Calculated properties

According to GGA-PBEsol, FeN5Nb3Zr (Imm2, #44) has a formation energy of -1.12 eV/atom.

At the OFR2 level, CuO3Sn2 (P4mm, #99) (under uniaxial strain of +0.75% in the [110] direction) shows a density of states within about 0.4 eV of the Fermi level of 0.267 states/eV per atom.

According to HSE06 hybrid DFT, Fe3OSi (Cmcm, #63) has a density of states within about 0.2 eV of the Fermi level of 0.258 states/eV per atom, a spin polarisation near the Fermi level of -35.15 % and a largest spin moment on one atom of 3.295 μB.

According to HSE06 hybrid DFT, MnS2 (P42/mnm, #136) has a calculated band gap of 0.00 eV. As measured, MnS2 (Pa-3) has a band gap of 2.0 eV (approximate value quoted from Zhou et al.).

At the HLE17 level, K2GeI4 (I4/mmm) shows a hole mass (harmonic mean over directions) of 0.179 m_e.

At the GGA-PBEsol level, Co2InNi2U (Pm, #6) shows a volume of 13.6 Å³/atom.

According to r2SCAN meta-GGA, Ti2CrIr2NiAl2 (P-4m2) (on the lattice of Ti2CrIr2NiGa2) (remark: doubtful) has a net magnetic moment of 0.12 μB/atom.

At the GW (G0W0@r2SCAN) level, CdGa2S2Se2 (P1, #1) shows a calculated band gap of 3.05 eV. Experiment gives CdGa2S2Se2 (phase not stated) a band gap of 2.67 eV (300 K, direct, absorption).

At the GGA-PBEsol level, C2Ca (I4/mmm, #139) ((001) plane strained biaxially by +1.5%) shows a hole mass (harmonic mean over directions) of 2.277 m_e, an energy relative to the unstrained cell of 2.549 meV/atom and a mean in-plane stress, positive in tension of 1.817 GPa.

At the HSE06+D3 level, C6H11NO5 (P1, #1) (P = 2 GPa) shows a lattice constant a of 5.290 Å, a lattice constant b of 5.668 Å, a lattice constant c of 6.301 Å, a density of 1.727 g/cm³, a mean distance to the nearest neighbour of 1.077 Å and a shortest distance from N to its first shell of neighbours of 1.038 Å.

According to r2SCAN meta-GGA, BaP2Ta (R-3m, #166) has a density of 7.045 g/cm³, a mean distance to the nearest neighbour of 2.718 Å, a lattice constant a of 3.790 Å, a lattice constant c of 21.61 Å and a mean distance from the Ta site to its 6 nearest neighbours of 2.583 Å.

According to HSE06+D3, C2H10N2OSe3W (P21/c, #14) has a calculated band gap of 2.87 eV.